Task: estimate the r2SCAN shifted to the HSE06 gap + SOC result for YInI6 (C2).
Answer: long-wavelength index of refraction 2.21, electronic contribution to the dielectric constant 4.88, RI at 589 nm 2.44, Δn(λ → ∞) 0.059, optical birefringence at 589 nm 0.136 and energy at which direct absorption first reaches 1 per micrometre 2.28 eV

Q: What does r2SCAN shifted to the HSE06 gap give for cubic Ra2HgSn (No. 225)?
A: The long-wavelength index of refraction is 5.58, the electronic contribution to the dielectric constant is 31.1, the RI at 589 nm is 2.48, the energy at which direct absorption first reaches 1 per micrometre is 0.80 eV, the calculated optical absorption onset relative to E_g is 0.47 eV and the energy at which direct absorption first reaches 10 per micrometre is 0.82 eV.

Q: What does r2SCAN+rVV10 shifted to the HSE06 gap give for monoclinic Rb2MgThTe4 (No. 10)?
A: The long-wavelength index of refraction is 2.49, the electronic contribution to the dielectric constant is 6.19, the RI at 589 nm is 2.81, the Δn(λ → ∞) is 0.167, the optical birefringence at 589 nm is 0.324 and the energy at which direct absorption first reaches 1 per micrometre is 2.40 eV.

Q: What does r2SCAN shifted to the HSE06 gap give for monoclinic Ca4PrO(BO3)3 (No. 8)?
A: The long-wavelength index of refraction is 1.72, the electronic contribution to the dielectric constant is 2.96, the RI at 589 nm is 1.74, the Δn(λ → ∞) is 0.028, the optical birefringence at 589 nm is 0.029 and the Abbe number V_d is 56.

Task: estimate the r2SCAN+U shifted to the HSE06 gap result for triclinic Fe3CrV2(PO4)6 (No. 1).
Answer: long-wavelength index of refraction 1.80, electronic contribution to the dielectric constant 3.24, RI at 589 nm 1.84, Δn(λ → ∞) 0.058, optical birefringence at 589 nm 0.066 and Abbe number V_d 24

Task: estimate the r2SCAN shifted to the HSE06 gap result for tetragonal ZnCN2 (No. 122).
Answer: long-wavelength index of refraction 1.87, electronic contribution to the dielectric constant 3.50, RI at 589 nm 1.91, Δn(λ → ∞) 0.468, optical birefringence at 589 nm 0.504 and Abbe number V_d 34

Q: What does r2SCAN+rVV10 shifted to the HSE06 gap give for r-BN (R3m)?
A: The long-wavelength index of refraction is 1.94, the electronic contribution to the dielectric constant is 3.76, the RI at 589 nm is 1.98, the Δn(λ → ∞) is 0.369, the optical birefringence at 589 nm is 0.398 and the Abbe number V_d is 35.
Experiment gives BN (hexagonal layered (hBN), P63/mmc) a size of the birefringence of 0.9 (single crystal, at 250 nm, optically negative, imaging spectroscopic ellipsometry). Experiment gives BN (zincblende, F-43m) a refractive index of 2.117 (nominally at 540-590 nm) and an electronic permittivity of 4.46 (300 K).

Q: What does r2SCAN+U+rVV10 shifted to the HSE06 gap give for monoclinic HgVBr2 (No. 13)?
A: The long-wavelength index of refraction is 2.25, the electronic contribution to the dielectric constant is 5.07, the RI at 589 nm is 2.42, the Δn(λ → ∞) is 0.182, the optical birefringence at 589 nm is 0.297 and the Abbe number V_d is 8.1.

Task: estimate the r2SCAN shifted to the HSE06 gap result for rhombohedral Cs4Mg3CdF12 (No. 166).
Answer: long-wavelength index of refraction 1.50, electronic contribution to the dielectric constant 2.25, RI at 589 nm 1.51, Δn(λ → ∞) 0.003, optical birefringence at 589 nm 0.003 and Abbe number V_d 93

Q: What does r2SCAN shifted to the HSE06 gap give for monoclinic Ag3P11 (No. 8)?
A: The long-wavelength index of refraction is 3.19, the electronic contribution to the dielectric constant is 10.2, the RI at 589 nm is 3.88, the Δn(λ → ∞) is 0.047, the optical birefringence at 589 nm is 0.054 and the energy at which direct absorption first reaches 1 per micrometre is 1.99 eV.

Task: estimate the r2SCAN shifted to the HSE06 gap result for Ga4As3P (P-43m).
Answer: long-wavelength index of refraction 3.18, electronic contribution to the dielectric constant 10.1, RI at 589 nm 3.64, energy at which direct absorption first reaches 1 per micrometre 1.72 eV, calculated optical absorption onset relative to E_g 0.05 eV and energy at which direct absorption first reaches 10 per micrometre 2.84 eV
Experiment gives GaAs0.75P0.25 (alloy, F-43m) a refractive index of 3.35 (polycrystal, at 1030 nm, 300 K, Se- or Te-doped, n~1e18 cm-3). Experiment gives GaP0.25As0.75 (alloy, F-43m) an electronic permittivity of 10.291 (single crystal, 300 K, infrared optical measurement).

Q: What does r2SCAN+U shifted to the HSE06 gap give for orthorhombic Co2(AsO4)(OH) (No. 58)?
A: The long-wavelength index of refraction is 1.77, the electronic contribution to the dielectric constant is 3.13, the RI at 589 nm is 1.80, the Δn(λ → ∞) is 0.015, the optical birefringence at 589 nm is 0.017 and the Abbe number V_d is 35.

Task: estimate the r2SCAN+rVV10 shifted to the HSE06 gap result for tetragonal Ba4ZrAs4 (No. 137).
Answer: long-wavelength index of refraction 2.86, electronic contribution to the dielectric constant 8.15, RI at 589 nm 3.57, Δn(λ → ∞) 0.052, optical birefringence at 589 nm 0.186 and energy at which direct absorption first reaches 1 per micrometre 1.59 eV

Q: What does r2SCAN+rVV10 shifted to the HSE06 gap give for Tl3BiO3 (P21/m)?
A: The long-wavelength index of refraction is 2.81, the electronic contribution to the dielectric constant is 7.87, the RI at 589 nm is 3.35, the Δn(λ → ∞) is 0.177, the optical birefringence at 589 nm is 0.213 and the energy at which direct absorption first reaches 1 per micrometre is 1.71 eV.

Q: What does r2SCAN+rVV10 shifted to the HSE06 gap give for delta-CsPbI3 (Pnma)?
A: The long-wavelength index of refraction is 2.20, the electronic contribution to the dielectric constant is 4.82, the RI at 589 nm is 2.33, the Δn(λ → ∞) is 0.057, the optical birefringence at 589 nm is 0.075 and the Abbe number V_d is 12.
When CsPbI3 (phase not stated) is measured, the refractive index is 2.46 (at 435 nm).

Task: estimate the r2SCAN shifted to the HSE06 gap result for tetragonal BaAg2PbF8 (No. 82).
Answer: long-wavelength index of refraction 1.75, electronic contribution to the dielectric constant 3.07, RI at 589 nm 1.94, Δn(λ → ∞) 0.045, optical birefringence at 589 nm 0.055 and energy at which direct absorption first reaches 1 per micrometre 2.09 eV